LuVPO (Pmma), +2% biaxial strain in the (100) plane | r²SCAN | maximum local spin moment 2.058 μ_B | strain energy per atom 10.21 meV per atom | ⟨σ_∥⟩ (tension positive) 4.649 GPa
Mg2O4Pd (Cmmm) | r²SCAN | directionally averaged hole effective mass (harmonic mean) 1.913 m0
Ir8MoNiTa2 (P3m1) | r²SCAN | formation energy from the elements -0.11 eV/atom
Cl3IO8Rb4 (Imm2), +2% uniaxial strain along [010] | HSE06 | calculated energy gap 3.11 eV
Ag2CdMg (P4/mmm) | WC (remark: doubtful) | average band velocity magnitude at E_F 12.33 10⁵ m/s
Cu2HgS2Te2Zr (C2), -2.25% uniaxial strain along [001], other dimensions held | r²SCAN | strain energy per atom 3.063 meV per atom | uniaxial stress (tension positive) -1.602 GPa
C2In4SeSn (P-6m2) | optB86b-vdW | electronic density of states near the Fermi level (within about 0.2 eV) 0.282 states/eV per atom
COSe (R3m), +1.5% biaxial strain in the (10-10) plane | rVV10 | calculated E_g^dir 3.830 eV
Al2C2Mo (P-6m2) | HSE06 | electronic density of states near the Fermi level (within about 0.2 eV) 0.267 states/eV per atom
Ag2AlPd4Zn (P4/mmm) | GGA-PBEsol | bulk modulus B 160 GPa
Ag3Au3CoIn5 (P3m1) | PBEsol+DMFT | largest screened d-shell local moment in the paramagnetic phase 1.922 μ_B | maximum short-time (τ = 0) d-shell moment 1.995 μ_B
LiBi (P63/mmc) | GGA-PBEsol | mean atomic volume 22.4 Å³/atom
C26H34N4 (P-1) | r2SCAN+D3(BJ) (remark: doubtful: the cell isn't fully relaxed) | conduction-band effective mass 2.16 m0
O6TeW (Cmmm), +0.8% biaxial strain in the (100) plane | PET-MAD-S 1.6 (machine-learned potential) | strain energy per atom 2.607 meV per atom | ⟨σ_∥⟩ (tension positive) 3.591 GPa
C16H4F6P2Se2 (P-1) | HSE12 | calculated E_g^dir 2.483 eV | directionally averaged hole effective mass (harmonic mean) 2.327 m0
CaCoGe (P4/nmm), at 6 GPa | r²SCAN | bulk modulus B 102 GPa
Ba2GaO6W (Fm-3m) | LDA | calculated energy gap 0.00 eV
S3SeSn2 (P1) | PET-OMat-S+D3(BJ) (machine-learned potential) | total energy with respect to the P-1-ordered phase 2.565 meV per atom
Ge2NiPtSi2Zr4 (Cm) | r²SCAN | lattice parameter along the a axis 10.20 Å | unit-cell parameter b 3.926 Å | unit-cell parameter c 9.618 Å | D_calc 8.032 g/cm³ | mean NN distance 2.544 Å | lattice angle β of the conventional cell 118.2 °
Al3N2P (Cmc21), on the lattice of Ga3N2P | evGW0@PBEsol | calculated E_g^dir 3.952 eV
NbPtSeSn2Te7 (Pm), -0.75% uniaxial strain along [001] | GGA-PBEsol | electronic density of states near the Fermi level (within about 0.4 eV) 0.555 states/eV per atom | strain energy per atom 0.330 meV per atom | uniaxial stress (tension positive) -0.462 GPa
Cl4I2MnV (C2/m) | r2SCAN+rVV10 | net magnetization 0.75 Bohr magnetons per atom
LaFeO3 (P4mm) | r2SCAN+rVV10 | maximum local spin moment 3.912 μ_B | median optical excitation energy 5.624 eV [experiment: LaFeO3 (Pnma): ordered moment 4 μB (for Fe, 290 K, neutron powder diffraction)]
S3Ti2 (R-3), +3% uniaxial strain along [11-20], other dimensions held | HSE06 | electronic density of states near the Fermi level (within about 0.2 eV) 0.378 states/eV per atom | strain energy per atom 7.857 meV per atom | uniaxial stress (tension positive) 4.549 GPa